r2SCAN gives CsAgBr2Cl (I4/mmm) a lattice parameter along the a axis of 7.628 angstrom, a lattice parameter c of 10.69 angstrom, a theoretical density of 4.654 g/cm3 and a mean NN distance of 2.777 angstrom. HSE06 gives Ge3SeTe2 (Pmmn, orthorhombic) a longest center-to-vertex distance in the Ge coordination polyhedron of 3.204 angstrom. HSE03 gives W2Sc2BC2 (P1, triclinic) (+0.8% (001) biaxial strain) a D(E) averaged from about 0.4 eV below to about 0.4 eV above E_F of 0.356 states/eV per atom. PET-OMAD-S+D3(BJ) (machine-learned potential) gives carbon dioxide (P4_2/mnm, tetragonal) (pressure: 0.5 GPa) a V/N of 13.7 Å^3/atom. When CO2 (Pa-3) at ambient pressure is measured, the volume is 14.82 Å³/atom (150 K, diffraction). PBEsol predicts that Tl2LaAcTe3Se (C2/m, monoclinic) (-1% (001) biaxial strain) has a V/N of 35.7 Å^3/atom. MS1 gives C6H2F4O2 (P21/c) (+2% biaxial strain in the (010) plane) (remark: doubtful) a direction-averaged hole mass m_h (harmonic mean) of 8.208 m₀. r2SCAN predicts that Hf3Al (Pm-3n) (on the lattice of Nb3Al) has a D(E) averaged from about 0.2 eV below to about 0.2 eV above E_F of 0.926 states/eV per atom, an isotropic shear modulus μ (Hill approximation) of 80.71 GPa, a Young's modulus (Voigt–Reuss–Hill average) of 212.2 GPa, an elastic tensor component C11 of 337.8 GPa, an elastic tensor component C12 of 117.4 GPa and an elastic tensor component C44 of 65.40 GPa. BLYP gives Y2AuZn (Fm-3m) a V/N of 23.8 Å^3/atom. HSE06 predicts that CaLi4As2 (R-3m) has a computed E_g of 1.56 eV. MGGAC predicts that AlGa2B2P5 (R3m, rhombohedral) has a computed smallest valence-to-conduction band gap at the same k-point of 1.479 eV. PBEsol predicts that AlCuSTe (C2, monoclinic) (remark: doubtful: it relaxed to a cell whose proportions differ from the given one's by over 8%) has a V/N of 22.2 Å^3/atom. HSE06 predicts that GaMnCuS3 (P1, triclinic) (parallel magnetic moments) has a computed E_g of 1.78 eV.